| Compound | Symmetry | System | experiment | Method | Remark | Volume [Å³/atom] |
|---|---|---|---|---|---|---|
| SrAl2O4 | Pnma | at 10 GPa | SrAl2O4 (P21) at ambient pressure: volume 13.71 Å³/atom (diffraction) | vdW-DF3-opt1 | - | 10 |
| trigonal PbSeTeZn | P3m1, No. 156 | - | - | hybrid DFT (HSE06) | - | 33 |
| rhombohedral Al₂Bi₂O₇Sr | R32, No. 155 | - | - | MS-PBEl | - | 17 |
| Ag2GeS2Se | Cmc21 | - | - | r2SCAN+D3(BJ)-ATM | - | 23 |
| trigonal As₂La₃Sb | P3̄m1, No. 164 | - | - | hybrid DFT (HSE06) | - | 31 |
| trigonal HfSeTe | P3m1, No. 156 | at 3 GPa | - | r2SCAN+rVV10 | - | 26 |
| 3R-Se₂W | R3m, No. 160 | - | Se2W (P63/mmc): volume 20.26 Å³/atom (diffraction) | DFT (LDA) | - | 20 |
| rhombohedral ordered Cd₀.₇₅Zn₀.₂₅O | R3m, No. 160 | - | - | DFT (r2SCAN) | - | 15 |
| Hf2ZrZn3Al6 | C2/m | - | - | PET-MAD-S 1.6 (machine-learned potential) | - | 16 |
| trigonal Al₃CuNiPt | P3m1, No. 156 | - | - | DFT-PBEsol | - | 13 |
| hexagonal Cu₂GaGeLa₂ | P6̄m2, No. 187 | - | - | DFT-PBEsol | - | 22 |
| tetragonal HgK₂Se₄Sn | I4̄2m, No. 121 | +1.5% equibiaxial strain in (001) | unstrained HgK2Se4Sn (I-42m): volume 28.27 Å³/atom (diffraction) | PBEsol+D3(BJ) | - | 26 |
| BaCN2 | R-3m | - | - | PET-OMAD-S (machine-learned potential) | - | 20 |
| orthorhombic TaTiW₄ | Cmmm, No. 65 | - | - | hybrid DFT (HSE06) | - | 16 |
| trigonal PtS₄Sn | P3̄m1, No. 164 | at 0.5 GPa | - | r2SCAN+D3(BJ) | - | 20 |
| Ag2MnPbS4 | I-42m | - | - | DFT (r2SCAN) | - | 24 |
| Ni9CuAg2 | C2/m | - | - | DFT-PBEsol | doubtful: it relaxed to a cell whose proportions differ from the given one's by over 8% | 12 |
| orthorhombic AgGaTi | Amm2, No. 38 | - | - | DFT-PBEsol | - | 16 |
| tetragonal Co₂HfSi₂ | I4/mmm, No. 139 | -2% equibiaxial strain in (110) | - | HISS | - | 12 |
| Sr2Ca2As2S | I4/mmm | - | - | DFT (r2SCAN) | - | 30 |
| rhombohedral Ba₂Br₆NaTl | R3, No. 146 | - | - | DFT-PBEsol | - | 38 |
| cubic Ni₄PdW | F4̄3m, No. 216 | - | - | DFT-PBEsol | - | 12 |
| TaNb5S6 | P-31m | - | - | HISS | - | 15 |
| monoclinic Ca₂GeS₄Sn | P2/m, No. 10 | - | - | hybrid DFT (HSE06) | - | 23 |